Calculated properties

Q: What does DFT (PBEsol) give for chalcopyrite As2CdSn (space group I-42d) (remark: without LO-TO splitting)?
A: The highest-frequency Γ mode without LO–TO splitting is 223 cm^-1.

Task: estimate the RPBE result for CdZn3Te4 (space group Cm) (-1.5% biaxial strain in the (001) plane).
Answer: harmonic mean of the directional hole effective masses 0.190 m_e, E(ε) − E(0) 3.014 meV atom⁻¹ and mean in-plane normal stress in the tension-positive convention -0.962 GPa

Task: estimate the PBE+D3(BJ) result for hexagonal niobium tungsten sulfide (NbWS4) (space group P-6m2) (+4.5% biaxial strain in the (0001) plane).
Answer: average volume per atom 20 Å³/atom

Q: What does r2SCAN meta-GGA give for trigonal hafnium zirconium vanadium nitride (HfZrVN3) (space group P3m1) (remark: doubtful)?
A: The ρ_calc is 9.290 g cm⁻³, the average nearest-neighbor distance is 2.178 Å, the unit cell dimension a is 3.160 Å, the c lattice constant is 7.497 Å and the V-site bond length averaged over the 6 nearest neighbours is 2.156 Å.

Task: estimate the DFT (PBEsol) result for an ultrathin sheet of Au2Se2Te (remark: doubtful).
Answer: density of states within about 0.2 eV of the Fermi energy 0.544 states/eV per atom

Q: What does MS2 give for a sheet of In3GaSe3S (-1.5% biaxial strain in its plane) (remark: doubtful)?
A: The harmonic mean of the directional hole effective masses is 4.012 m_e.

Q: What does CHGNet 0.3.0 (machine-learned potential) give for β-GaN (at 4 GPa)?
A: The average volume per atom is 11 Å³/atom.
Measurements on GaN (P63mc) at ambient pressure find a volume of 11.52 Å³/atom (diffraction).

Q: What does r2SCAN meta-GGA give for SnWO5 (space group Pmc21) (-1% uniaxial strain along [001])?
A: The electron band mass is 1.50 m_e.

Task: estimate the vdW-DF-C09 result for trigonal SSe2Sn3 (space group P-3m1) (at 1.5 GPa).
Answer: lowest Γ-point phonon frequency excluding acoustic modes (imaginary reported as negative) 66.86 cm^-1

Q: What does DFT (PBEsol) give for Ga2Al2P3As (space group Amm2)?
A: The theoretical lowest direct band-gap energy E_dir is 1.317 eV.

Q: What does DFT (PBE) give for orthorhombic titanium cobalt palladium germanide (Ti3CoPd2Ge3) (space group Amm2)?
A: The unit cell dimension a is 3.732 Å, the lattice constant b is 11.46 Å, the c lattice constant is 6.384 Å, the ρ_calc is 7.703 g cm⁻³ and the average nearest-neighbor distance is 2.495 Å.

Task: estimate the GLLB-SC result for an ultrathin sheet of ordered W0.5Mo0.5Se2 (+2.25% uniaxial strain along a shortest lattice vector).
Answer: electron band mass 0.41 m_e

Q: What does GFN1-xTB (tight binding) give for rocksalt GaP?
A: The average volume per atom is 19 Å³/atom.
Experimentally, GaP (F-43m) has a volume of 20.24 Å³/atom (diffraction).

Q: What does DFT (PBEsol) give for orthorhombic Mo-Ir-Co-Ni compound MoIrCoNi (space group Pmmm)?
A: The distance from iridium to the furthest atom in its first coordination sphere is 2.612 Å.

Q: What does DFT (PBE) give for Zr4S3SeTe4 (space group P3m1) (remark: doubtful: it includes the strain energy of another functional's geometry)?
A: The formation energy from the elements is -1.3 eV atom⁻¹.

Task: estimate the DFT (PBEsol) result for orthorhombic ordered W0.25Mo0.75S2 (space group Imm2).
Answer: theoretical band gap 0.9 eV